Calculated properties

| formula | symmetry | theory | result | observed |
|---|---|---|---|---|
| Rb2LiTaO4 | I-4 | r²SCAN+rVV10, under hydrostatic pressure | bulk modulus B under hydrostatic conditions 42 GPa | - |
| Tl2PbHfS4 | C2/c | HSE06 | calculated smallest direct band-gap energy Eg,dir 2.34 eV | - |
| La3FeO5 | C2/m | r²SCAN+U | mass per unit volume 5.83 g/cm^3; E_compound − E_competing phases 199 meV atom⁻¹; electronic DOS g(EF) 0.02 per eV per atom | - |
| ThFe4Si4 | I4/mmm | r2SCAN | atomic volume 13 A^3/atom | - |
| Cs2MnSnTe4 | Fddd | PBE | formation energy -0.6 eV per atom | - |
| LuOI | R-3m | HSE06 | atomic volume 24 A^3/atom | LuOI (P4/nmm): volume = 22.80 Å³/atom (293 K, diffraction) |
| trirutile LiTaWO6 | - | PBE | formation energy -2.5 eV per atom | - |
| Rb2PaWO6 | I4/mmm | r²SCAN+U | largest atom-resolved magnetic moment 0.41 Bohr magnetons; spontaneous magnetization 0.00 T; ferromagnetic stabilization energy relative to the lowest competing magnetic order -24 meV per magnetic atom | - |
| MnO2 | Pmmn | PBE | net magnetization 0.0 μB per atom | - |
| BaAl2GeSi | I4mm | r2SCAN | shear modulus G 24 GPa; Young's modulus 62 GPa | - |
| Fe2SbO6 | P21 | r2SCAN | mass per unit volume 5.69 g/cm^3; E_compound − E_competing phases 20 meV atom⁻¹; E_coh 4.74 eV per atom | - |
| LiBaFeSe3 | C2/m | r²SCAN+rVV10 | formation energy -1.3 eV per atom | - |